Computed values

Compound & Space group & System & Method & Remark & Result & lab value \\
\hline
monoclinic ordered GaTe$_{0.375}$Se$_{0.375}$S$_{0.25}$ & Cm & - & TASK & - & theoretical widest gap near the Fermi level 1.819 eV; theoretical gap between filled and empty levels 1.819 eV & - \\
ramsdellite TiO$_2$ & Pnma & La$_{\mathrm{Ti}}$ center, 1/8 substitution & optPBE-vdW & - & net spin moment of the cell 0.997 μB; largest spin moment on one atom 0.432 μB & - \\
monoclinic ordered VMoSi$_{3.5}$Ge$_{0.5}$ & Cm & - & DFT-PBEsol & - & density of states within about 0.4 eV of the Fermi level 0.322 states/eV per atom; shear modulus (Hill average) 155.3 GPa; Young's modulus (Hill average) 369.0 GPa; highest zone-centre vibration of the computed cell 417.6 cm⁻¹; energy of mixing from VMoGe4 and VMoSi4 in the Cmme structure 8.215 meV/atom; Poisson's ratio (Hill average) 0.188 & - \\
rhombohedral ordered Ga$_{0.5}$Al$_{0.5}$P$_{0.125}$As$_{0.875}$ & R3 & Sn$_{\mathrm{Al}}$ center (site 2 of 2), 1/8 substitution & DFT (LDA) & doubtful: it includes the strain energy of another functional's geometry & substitution energy 1.10 eV & - \\
monoclinic Rh$_2$Pt$_5$(0 0 1) & C2/m & d$_{slab}$ = 18.2 Å & OFR2 & - & density of states within about 0.2 eV of the Fermi level 1.879 states/eV per atom & - \\
tetragonal ZrNiGe(0 0 1) & P4/nmm & d$_{slab}$ = 12.8 Å & HSEsol & - & work function 3.19 eV & - \\
orthorhombic Ta$_4$Mo$_3$Ir & Pmmm & - & DFT-HSE06 & - & theoretical band gap 0.00 eV & - \\
orthorhombic Mg$_3$La$_4$ & Cmmm & - & optB88-vdW & - & density of states within about 0.4 eV of the Fermi level 1.512 states/eV per atom & - \\
monoclinic TaSe$_2$ & C2/m & - & DFT (LDA) & - & volume 20.5 Å³ per atom & TaSe2 (P63/mmc): volume = 21.75 Å³/atom (diffraction) \\
tetragonal Ti$_4$CoCu$_3$ & I4mm & - & DFT-r2SCAN & - & volume 13.8 Å³ per atom & - \\
Sr2SiO4 & P21/m & (110) surface, 7.7 Å film & r²SCAN+D3(BJ) & - & theoretical smallest direct gap 3.187 eV & - \\
Ti$_2$CF$_2$ & - & v$_{\mathrm{F}}$[0] center in a sheet, periodic cell with 45 atoms & DFT-HSE06 & - & density of states within about 0.4 eV of the Fermi level 0.271 states/eV per atom & - \\